Computed values

- YSc2Al2N5 [R3m]: DFT-PBEsol formation energy -1.6 eV per atom
- CoZnAl [F-43m]: DFT-PBEsol elastic constant C44 30.46 GPa, Poisson's ratio (Hill average) 0.371, longitudinal speed of sound in a polycrystal 5.345 km/s, transverse speed of sound in a polycrystal 2.419 km/s, elastic Debye temperature 333.6 K
- rhombohedral LaAlO3 [R-3c]: DFT (LDA) volume 11 Å³ per atom [measured: volume 11.05 Å³/atom (diffraction)]
- NaAgLi2H8N4 [C2]: PBE+D3(BJ) (remark: doubtful) hole mass (harmonic mean over directions) 1.810 m_e
- MoS2, sheet, -1.5% uniaxial strain along the shortest lattice vector: DFT-PBE (remark: without LO-TO splitting) highest zone-center phonon frequency 462 cm⁻¹
- Cd4SeTe3 [Cm], +2.4% isotropic strain within the (100) plane: DFT-r2SCAN theoretical smallest direct gap 0.861 eV
- CoPd3Ni2Si3 [I-4m2]: DFT-r2SCAN density of states within about 0.2 eV of the Fermi level 0.620 states/eV per atom
- KYTi2O6 [Amm2], keeping the KLaTi2O6 lattice: DFT-r2SCAN theoretical band gap 2.6 eV
- SnSi7 [Pmm2], keeping the GeSi7 lattice: DFT-r2SCAN (remark: without LO-TO splitting) highest zone-center phonon frequency 538 cm⁻¹
- BiAlO3 [R3m]: MACE-MPA-0 (machine-learned potential) volume 12 Å³ per atom
- GaYN2 [Cm]: PET-MAD-S 1.6 (machine-learned potential) lowest optical phonon at the zone centre (negative if imaginary) 85.47 cm⁻¹
- InAl4GaN6 [P3m1]: PET-OMAD-S (machine-learned potential) volume 11 Å³ per atom
- BaMgTa2N4 [I-4m2]: PET-OMat-S (machine-learned potential) (remark: without LO-TO splitting) highest zone-center phonon frequency 642 cm⁻¹
- LaAl2BO6 [R32]: DFT-PBE mean electron effective mass 0.45 electron masses
- Sn2GeSiO6 [R3]: MACE-MPA-0 (machine-learned potential) elastic constant C44 7.21 GPa, Poisson's ratio (Hill average) 0.284
- ZnTe [F-43m]: PBE0@PBE theoretical smallest direct gap 2.603 eV [measured: band gap 2.39 eV (2 K)]
- hexagonal FeSe [P6_3/mmc], +1.5% biaxial strain in (0001), no Poisson relaxation: DFT-PBE density of states within about 0.2 eV of the Fermi level 1.091 states/eV per atom, mean Fermi velocity 3.001 10⁵ m/s, spin polarisation near the Fermi level -44.92 %, largest spin moment on one atom 2.425 μB, energy relative to the unstrained cell 3.648 meV/atom, mean in-plane stress, positive in tension 2.420 GPa
- Bi4PO4I [C2/m], -1% isotropic strain within the (010) plane: DFT-PBEsol energy relative to the unstrained cell 1.412 meV/atom, mean in-plane stress, positive in tension -1.098 GPa
- HFeSe2 [Pnnm], +1% biaxial strain in the (001) plane: DFT-PBE (remark: doubtful) density of states within about 0.2 eV of the Fermi level 0.473 states/eV per atom, spin polarisation near the Fermi level -11.71 %
- Pt2Co3Si10 [R-3m]: PET-OMat-S (machine-learned potential) (remark: without LO-TO splitting) highest zone-center phonon frequency 389 cm⁻¹
- CuZrTeO6 [P4_2nm]: DFT-HSE06 largest spin moment on one atom 0.822 μB
- In3AlAs4 [Cm]: HSE06@PBE theoretical band gap 0.9 eV
- EuGe2-type BaSi2, shear strain of +3% between the [11-20] and [0001] directions: DFT-PBE density of states within about 0.2 eV of the Fermi level 0.332 states/eV per atom, energy relative to the unstrained cell 3.403 meV/atom, shear stress 1.418 GPa
- Ni3FeGaGe3 [Pmc2_1]: DFT-PBE lattice constant a 3.832 Å, lattice constant b 11.61 Å, lattice constant c 4.923 Å